We ran MACE-MPA-0 (machine-learned potential) on CGeSi10 [Cm, no. 8] and found that its modulus of rigidity (Hill average) is 43.51 GPa, its VRH-averaged elastic modulus E is 109.8 GPa, its VRH Poisson's ratio is 0.262, its Vickers hardness predicted by an empirical model is 6.570 GPa, its polycrystalline longitudinal elastic wave velocity vl is 7.096 km s⁻¹ and its polycrystalline transverse sound velocity is 4.029 km s⁻¹.

When ZrTa2CN2 [Pm, no. 6] is calculated with PBE, the V/N is 12 Å³/atom.

We ran PBEsol on Ti2NbHfO8 [Cm, no. 8] (+1.6% biaxial strain in (100), no Poisson relaxation) and found that its calculated bandgap energy is 0.0 eV.

When FeB-type NiY is calculated with r²SCAN, the V/N is 20 Å³/atom. Experiment gives it a volume of 20.34 Å³/atom (diffraction).